Calculated properties

Q: What does r2SCAN give for ScMg2Cu9 [R-3m]?
A: The interband ε2 (0.5 eV) is 132, the interband ε2 (0.75 eV) is 66, the interband ε2 (1 eV) is 31, the interband ε2 (1.25 eV) is 16, the interband ε2 (1.5 eV) is 10 and the interband ε2 (2 eV) is 11.

Task: estimate the r2SCAN result for La5Pb3C [P6_3/mcm].
Answer: band centre from the Fermi level (filled shells, Pb 6p) -1.36 eV, electrons per atom (filled shells, C 2p) 3.1 and band centre from the Fermi level (filled shells, C 2p) -1.53 eV

Q: What does r2SCAN give for Ti4CuAu [P4/mmm]?
A: The plasma frequency is 3.12 eV, the rms Fermi velocity is 3.64 ×10⁵ m/s, the resistivity times mean free path is 20.0 ×10⁻¹⁶ Ω m², the lowest plasma frequency is 2.34 eV, the highest plasma frequency is 3.44 eV and the resistivity times mean free path along best axis is 16.3 ×10⁻¹⁶ Ω m².

Q: What does r2SCAN give for dicobalt nitride [Cmmm]?
A: The volume is 9.3 Å³/atom.
Experimentally, Co2N (Pnnm) has a volume of 9.52 Å³/atom (diffraction).

Task: estimate the r2SCAN+rVV10 result for Al(C4O4)(OH)·3H2O [P-1].
Answer: electron density of states mass 16 m_e, effective density of conduction states at 300 K 1.7e+21 per cm³, distance to the next conduction band 0.01 eV, hole mass 12 m_e, hole density of states mass 12 m_e and effective density of valence states at 300 K 1.1e+21 per cm³

Task: estimate the r2SCAN result for Mg2FeCoGe2 [Ibam].
Answer: Curie temperature 883 K, mean field temperature 1320 K, Curie Weiss temperature -55 K and magnon bandwidth 633 meV

Task: estimate the r2SCAN result for Sc6Co5Cu [Immm].
Answer: shear modulus 61.0 GPa, Young's modulus 151 GPa, Poisson ratio 0.24, density 5.48 g/cm³, hydrostatic bulk modulus 95.6 GPa and universal anisotropy index 0.00

Task: estimate the HSE06 result for TlCoF5 [C2/c].
Answer: calculated least direct gap 2.02 eV and calculated band gap with spin-orbit coupling 2.04 eV

Task: estimate the HSE06 result for Ag2ZnSnTe4 [I-4].
Answer: calculated band gap 0.88 eV

Task: estimate the r2SCAN result for Ag3ZrF8 [Pm-3m].
Answer: field gradient Vzz (Ag) -8.39 ×10²¹ V/m², field gradient's asymmetry (Ag) 0.00, field gradient Vzz (Zr) 0.00 ×10²¹ V/m², field gradient Vzz (F) 3.89 ×10²¹ V/m² and field gradient's asymmetry (F) 0.00

Q: What does r2SCAN give for Sc2Cr3Si4 [P2_1/c]?
A: The mean Bader charge (Sc) is 1.47 e, the mean Bader charge (Cr) is 0.40 e and the mean Bader charge (Si) is -1.04 e.

Q: What does r2SCAN shifted to the HSE06 gap give for NaLiTcO4 [Cmcm]?
A: The refractive index at 589 nm (along a) is 1.87, the refractive index at 589 nm (along b) is 2.00 and the refractive index at 589 nm (along c) is 2.00.

Q: What does r2SCAN give for CaY2Pd [P4/mmm]?
A: The field gradient Vzz (Pd) is 0.43 ×10²¹ V/m², the field gradient's asymmetry (Pd) is 0.00, the quadrupole coupling size (Pd) is 6.89 MHz and the highest NQR line (Pd) is 2.07 MHz.

Q: What does r2SCAN+U give for Sr4FeIrO8 [Cmmm]?
A: The mean Bader charge (Sr) is 1.60 e, the mean Bader charge (Fe) is 1.90 e, the mean Bader charge (Ir) is 1.98 e and the mean Bader charge (O) is -1.29 e.

Task: estimate the r2SCAN result for AuVSe2 [P63/mmc].
Answer: distance to the next valence band of its spin 0.00 eV

Q: What does r2SCAN give for Ba6Ca6Mg(CO3)13 [R3]?
A: The hole mass (in the ab plane) is 14 m_e.

Task: estimate the r2SCAN shifted to the HSE06 gap result for CaHf4(PO4)6 [R-3].
Answer: refractive index at 589 nm (across c) 1.65 and refractive index at 589 nm (along c) 1.66

Q: What does r2SCAN give for Mg3Cu2Ga4 [C2/m]?
A: The interband ε2 (0.5 eV) is 78, the interband ε2 (0.75 eV) is 64, the interband ε2 (1 eV) is 50, the interband ε2 (1.25 eV) is 30, the interband ε2 (1.5 eV) is 22 and the interband ε2 (2 eV) is 24.

Task: estimate the r2SCAN+U result for CoWO3F2 [Cmcm].
Answer: field gradient Vzz (Co) 9.96 ×10²¹ V/m², field gradient's asymmetry (Co) 0.14, quadrupole coupling size (Co) 101 MHz, highest NQR line (Co) 21.6 MHz, field gradient Vzz (W) -18.6 ×10²¹ V/m² and field gradient's asymmetry (W) 0.83

Task: estimate the r2SCAN result for TaNb2O7F [Cmmm].
Answer: electrons per atom (filled shells, Ta 5d) 2.2, band centre from the valence band top (filled shells, Ta 5d) -4.05 eV, electrons per atom (filled shells, Nb 4d) 2.4, band centre from the valence band top (filled shells, Nb 4d) -4.14 eV, electrons per atom (filled shells, O 2p) 4.8 and band centre from the valence band top (filled shells, O 2p) -2.67 eV

Q: What does r2SCAN give for Ru3Be17 [Im-3]?
A: The shear modulus is 126 GPa, the Young's modulus is 299 GPa, the Poisson ratio is 0.19, the density is 4.21 g/cm³, the hydrostatic bulk modulus is 158 GPa and the universal anisotropy index is 0.00.
In experiments on Ru3Be17 (Im-3), the density is 4.158 g/cm³ (X-ray density).

Task: estimate the r2SCAN result for Sr2SnSbP [P2_1/m].
Answer: r2SCAN gap without the coupling 0.68 eV

Task: estimate the r2SCAN result for Au5CdAl2 [Immm].
Answer: nearest neighbours (Au–Al) 2.55 Å and nearest neighbours (Au–Cd) 2.83 Å

Q: What does r2SCAN give for Sr2MgCuZn2 [Ibam]?
A: The mean Bader charge (Sr) is 1.25 e, the mean Bader charge (Mg) is 1.15 e, the mean Bader charge (Cu) is -0.58 e and the mean Bader charge (Zn) is -1.53 e.